Computed values

Crystal	Symmetry	System	Method	Remark	Electron affinity [eV]	expt.
HfSiC2	R3m	(11-20) surface plane, 6.6-Å-thick slab	PBE	-	2.9	-
NiO8ICl	R3	2D slab, 1 ML	r2SCAN	doubtful	6.6	-
SnSiO4	Cmmm	(010) surface plane, 9.6-Å-thick slab	PW91	-	5.5	-
Ga3AlN4	P3m1	(11-20) surface plane, 8.0-Å-thick slab	PBEsol	-	3.9	-
BiSb3Se2Te4	Cm	2D slab, 2L	HSE06	doubtful	4.4	-
GaAlO3	R3c	(11-20) surface plane, 9.8-Å-thick slab	PBE+D3	-	4.8	-
diamond-cubic germanium	-	(001) surface plane, d_slab = 7.1 Å, hydrogen termination	MS2	-	3.3	-
Ge2N2O	Imm2	(110) surface plane, 11.8-Å-thick slab	PBE	-	5.1	-
InSe	R3m	sheet, 3 layers	HSE06@PBE	-	4.4	InSe (layered, R3m): electron affinity = 4.45 eV (few layers)
GeSiO4	C2221	(110) surface, 15.2 Å film	PBE+D3	-	4.2	-
CdZnSe2	P3m1	(11-20) surface plane, 4.1-Å-thick slab	HSE06@PBE	-	3.3	-
rocksalt silver chloride	Fm-3m	(110) surface plane, 15.4-Å-thick slab	r2SCAN	-	4.4	AgCl (Fm-3m): electron affinity = 3 eV